{"compound": "Cr2N", "space_group": "P-31m", "method": "revTPSS", "local spin moment on Cr [μB]": 1.19}
{"compound": "cubic Sc₂O₃", "experiment": "band gap = 6.0 eV (cubic)", "method": "r2SCAN0", "computed smallest direct gap [eV]": 6.88}
{"compound": "NaOsO₃", "space_group": "Pnma", "method": "vdW-DF2", "volume [Å³/atom]": 12}
{"compound": "W₁₈O₄₉", "space_group": "P2/m", "method": "rVV10", "net magnetic moment μ [Bohr magnetons per atom]": 0.0}
{"compound": "åkermanite (Ca₂MgSi₂O₇)", "experiment": "C11 = 175 GPa (295 K, piezoelectric resonance), C13 = 66 GPa (295 K, piezoelectric resonance)", "method": "DFT-PBEsol", "G_iso [GPa]": 34.6, "polycrystalline elastic modulus E [GPa]": 92.3, "isotropic Poisson's ratio": 0.332, "single-crystal elastic constant C11 [GPa]": 144, "single-crystal elastic constant C12 [GPa]": 89.2, "single-crystal elastic constant C13 [GPa]": 51.4}
{"compound": "K₃GdF₆", "space_group": "P2₁/c", "method": "PBE0", "computed smallest direct gap [eV]": 8.99}
{"compound": "AlB2-type YB2", "space_group": "P6/mmm", "experiment": "volume = 11.98 Å³/atom (diffraction)", "method": "DFT-HSE06", "volume [Å³/atom]": 12}
{"compound": "cubic perovskite BaZrO₃", "system": "geometry: r2SCAN", "method": "r2SCAN with independent particles and HSE06's gap, at long wavelengths", "refraction index": 2.03, "double refraction": 0.000}